Computed values

## ReSiB2P3 (P63mc, No. 186)
r2SCAN results
net spin moment: 0.00 Bohr magnetons per atom

## NiGaSb (R-3m)
r2SCAN results
formation energy: -0.19 eV/atom

## lutetium monosilicide (Pnma, No. 62), (110) face
PBE results
work function: 3.54 eV

## V2MgSr3O9 (P-3m1, No. 164)
r2SCAN results
theoretical band-gap energy: 1.54 eV

## TaIrSr2O6 (C2/m, No. 12)
r2SCAN results
atomic volume: 12.6 Å3/atom

## Ta4ZrB10 (R-3m, No. 166)
r2SCAN results
mass density: 10.66 g cm⁻³
energy above the convex hull of competing phases: 28 meV atom⁻¹
crystal binding energy relative to isolated atoms: 7.41 eV/atom
N(EF): 0.18 per eV per atom

## MgZrAl2 (P4/mmm), (111) surface
r2SCAN results
work function: 4.26 eV

## ScAlO3 (R3c)
r2SCAN+rVV10 results
mass density: 4.12 g cm⁻³
energy above the convex hull of competing phases: 50 meV atom⁻¹
crystal binding energy relative to isolated atoms: 6.89 eV/atom
observed: ScAlO3 (perovskite, Pnma): density = 4.28 g/cm³

## InNaBr2 (R-3m, No. 166)
r2SCAN+rVV10 results
atomic volume: 30.2 Å3/atom

## (CH3)(SiH3)NH bound to a mixed Si–Ge dimer on the silicon (100) surface
Serenity (CCSD(T)-in-PBE projector embedding) results
binding energy of the undissociated molecule: 1.52 eV
hydrogen migration barrier: 0.751 eV
binding energy of the dissociatively adsorbed molecule: 2.79 eV
energetic stabilisation on dissociation of the adsorbate: 1.27 eV

## L12 SnPd3 (Pm-3m, No. 221)
r2SCAN results
atomic volume: 16.1 Å3/atom
observed: volume = 15.71 Å³/atom (diffraction)

## thorium digermanide (Cmcm, No. 63), (021) face
r2SCAN results
work function: 4.23 eV